Calculated properties

InTe$_{3}$ in Im$\bar{3}$m, No. 229; r²SCAN+rVV10; formation energy from the elements -0.1 eV/atom
rocksalt ytterbium(II) oxide, temperature: 600; hybrid DFT (HSE06); lattice thermal conductivity along the most conductive direction at 600 K from the Boltzmann transport equation with HSE06 5.17 W m⁻¹ K⁻¹; average lattice thermal conductivity without isotope scattering at 600 K from the Boltzmann transport equation using HSE06 5.20 W m⁻¹ K⁻¹; four-phonon scattering rate normalized to the total rate for heat-carrying phonons at 600 K (BTE at the HSE06 level) 28.0 %; mean free path above which phonons carry half of the heat at 600 K (Boltzmann transport, HSE06) 13.6 nm; HSE06 lattice thermal conductivity in the a direction at 600 K from the phonon BTE 5.17 W m⁻¹ K⁻¹; lattice contribution to the thermal conductivity along b at 600 K (Boltzmann transport, HSE06 hybrid functional) 5.17 W m⁻¹ K⁻¹
(11$\bar{2}$0) MoV$_{3}$N$_{4}$ surface in P$\bar{6}$m2, No. 187; DFT (r2SCAN); surface energy per unit area 3.3 J/m2
Ga$_{4}$ZnFe$_{2}$Ge in Pnnm, No. 58; DFT (r2SCAN); volume per atom 16 A^3/atom
Pd$_{2}$SiSe$_{4}$ in I4$_{1}$/amd, No. 141; r²SCAN+rVV10; bulk modulus 68 GPa
Ti$_{2}$N (dititanium nitride) in Fd$\bar{3}$m, No. 227; DFT (r2SCAN); volume per atom 12 A^3/atom; vs measured: Ti2N (I41/amd): volume 12.58 Å³/atom (diffraction)
Zr3W3Sb4Te10 in R3m, (11-20) surface; r²SCAN+rVV10; ionization potential 4.6 eV
GaBiY$_{2}$O$_{5}$ in P$\bar{6}$m2, No. 187; r²SCAN, for the best-conducting or the mean polarisation; photon energy for an interband contribution of 1 to the imaginary permittivity (light polarized along the best-conducting direction or polarization-averaged) 1.86 eV; lowest plasmon excitation energy (polarization-averaged or polarized along the best-conducting direction) 1.78 eV
Ag2Au3 in P4/m; the Boltzmann equation for a metal (on r²SCAN's electron-phonon coupling, with PBEsol's spin-orbit correction); conduction-electron mean free path at 300 K calculated with r2SCAN plus any correction for spin-orbit interaction 28.9 nm; r2SCAN electron-phonon resistivity at 300 K, SOC-corrected where applicable 4.07 μΩ·cm; ρ(300 K) for 8 nm × 8 nm wire (r2SCAN, SOC-corrected where applicable) 16.5 μΩ·cm; Drude scattering time τ at 300 K 22.0 fs; ρ$_{max}$/ρ$_{min}$ over directions (r2SCAN, SOC-corrected where applicable) 1.01; lowest principal value of ρ$_{e}$-ph at 300 K from r2SCAN with any correction for spin-orbit interaction 4.06 μΩ·cm
HgSrNaKSbAs in Pmc2$_{1}$, No. 26; hybrid DFT (HSE06); calculated E$_{g}$ (direct) 0.63 eV
Hf$_{6}$Al$_{6}$Ga$_{6}$ScLa$_{6}$Ca$_{6}$SbO$_{48}$ in R$\bar{3}$, No. 148; DFT (r2SCAN); calculated bandgap energy 2.3 eV
MoZr$_{2}$ in P$\bar{3}$m1, No. 164; r²SCAN+D4; calculated bandgap energy 0.0 eV
(10$\bar{1}$1) hcp aluminium surface in P6$_{3}$/mmc, No. 194; DFT (r2SCAN); surface energy per unit area 0.9 J/m2; vs measured: Al (Fm-3m): mean surface energy 1.08 J/m² (polycrystal)
CuBe22BSe24 in P-42m; hybrid DFT (HSE06); calculated bandgap energy 3.0 eV
ZrBa$_{2}$K$_{2}$Sb$_{2}$Te$_{2}$ in P2$_{1}$/c, No. 14; DFT (r2SCAN); calculated E$_{g}$ (direct) 1.48 eV
(1 0 0) ordered InAs$_{0.2}$P$_{0.8}$ surface in I$\bar{4}$, No. 82; r²SCAN+rVV10; surface energy per unit area 1.0 J/m2
Zr$_{2}$H$_{3}$Se in P$\bar{3}$m1, No. 164; anisotropic Eliashberg theory in r²SCAN; anisotropic Migdal–Eliashberg critical temperature T$_{c}$ calculated with r²SCAN 0.2 K
Ra2Sr2HgSi in P21/m; DFT (r2SCAN); crystal density 5.85 g/cm^3; energy above the lowest-energy combination of other phases 67 meV atom⁻¹; cohesive energy of the solid 2.28 eV/atom; D(E$_{F}$) 0.61 per eV per atom
GaLiGe$_{2}$Si$_{5}$As$_{2}$ in P2$_{1}$/m, No. 11; r²SCAN+rVV10; crystal density 3.74 g/cm^3; energy above the lowest-energy combination of other phases 36 meV atom⁻¹; cohesive energy of the solid 4.07 eV/atom
ScO$_{2}$H in R$\bar{3}$m, No. 166; DFT (r2SCAN); total magnetic moment per atom 0.0 Bohr magnetons per atom
TiPt$_{2}$O$_{6}$ in C2/m, No. 12; hybrid DFT (HSE06); calculated E$_{g}$ (direct) 2.17 eV
Cu3Au-type Pt$_{3}$Ti; DFT (r2SCAN); total magnetic moment per atom 0.0 Bohr magnetons per atom
W$_{2}$Ga$_{16}$O$_{24}$Se$_{3}$S in Pm, No. 6; HSE06+D3; calculated E$_{g}$ (direct) 2.18 eV; crystal density 6.66 g/cm^3; energy above the lowest-energy combination of other phases 39 meV atom⁻¹
BiLu$_{3}$Sb$_{2}$ in P$\bar{3}$m1, No. 164; DFT (r2SCAN); modulus of rigidity (G) 43 GPa; Young's modulus 105 GPa